Simulation summary

Within PBEsol, Sc3ZnO [No. 221] is found to have an average volume per atom of 16.0 Å3/atom.

delafossite copper gallium oxide [No. 166] (pressure: 7.5 GPa) was studied in PBEsol, where its average volume per atom equals 10.4 Å3/atom. In the lab, CuGaO2 (R-3m) at ambient pressure shows a volume of 11.32 Å³/atom (diffraction).

Within TM, ordered ScP0.5Sb0.5 [No. 123] is found to have a computed energy gap of 0.00 eV.

RbGeP [No. 160] was studied in PET-OMat-S (machine-learned potential), where its frequency of the lowest Γ-point optical mode (negative values denote imaginary frequencies) equals 67.60 1/cm, its Tr(κ_L)/3 at 300 K equals 4.009 W/mK, its κ_lat ⊥ c at 300 K equals 4.948 W/mK, its lattice thermal conductivity κ_L along c at 300 K equals 2.131 W/mK and its Tr(κ_L)/3 at 300 K with zero isotopic mass variance equals 4.168 W/mK.

Within HSE06, Pt2AuIn [No. 123] is found to have a computed energy gap of 0.00 eV.

NbPtS3Se [No. 6] was studied in r2SCAN+D3(BJ), where its density of states within about 0.4 eV of the Fermi energy equals 0.395 states/eV per atom.

Within TASK, SrZrO2Se [P4mm] (remark: doubtful) is found to have a hole effective mass m_h* harmonically averaged over directions of 1.047 mₑ.

Within r2SCAN+rVV10+SOC, Mg2SnPbS2Se2 [Cm] is found to have a hole effective mass m_h* harmonically averaged over directions of 0.491 mₑ and a ΔH_mix relative to MgPbSSe (C2/m) and MgSnSSe (C2/m) of 0.956 meV atom⁻¹.

Within MACE-MPA-0 (machine-learned potential), Zr2SbS [No. 160] is found to have an elastic constant C44 of 95.55 GPa, a ν_VRH of 0.280, a longitudinal wave velocity of the polycrystalline aggregate of 5.510 km s⁻¹, a polycrystalline transverse sound velocity of 3.048 km s⁻¹ and a θ_D from the mean sound velocity of 368.6 K.

Within r2SCAN, ordered BaMg0.5Cd0.5ZnSe3 [No. 12] (+1.6% equibiaxial strain in (010), other strain components zero) (remark: without LO-TO splitting) is found to have a highest-frequency Γ mode without LO–TO splitting of 235 1/cm.

Within LDA, zinc-blende ZnS is found to have a modulus of rigidity (Hill average) of 37.28 GPa, a Hill Young's modulus E_H of 97.86 GPa, an elastic constant C11 of 117.6 GPa, an elastic constant C12 of 71.77 GPa and an elastic constant C44 of 51.62 GPa. In the lab, it shows a shear modulus of 31.2 GPa (β), a Young's modulus of 74.5 GPa (Cleartran), a C11 of 107.9 GPa (cubic, single crystal, 298 K), a C12 of 65 GPa (cubic, single crystal) and a C44 of 44.3 GPa (zincblende).

ordered Zr0.5Ti0.5NiGe2 [No. 99] (pressure: 15 GPa) was studied in HSE06, where its average volume per atom equals 13.9 Å3/atom.